Calculated properties

TaCl4 (C2/m) by r2SCAN => unit cell dimension a 12.223 Å, unit-cell edge length b 6.782 Å, lattice parameter c 8.395 Å, β 131.31 °; vs experiment: a = 11.898, b = 6.775, c = 8.145 Å (diffraction cell quoted from ICSD 402406, on the paper's own axes)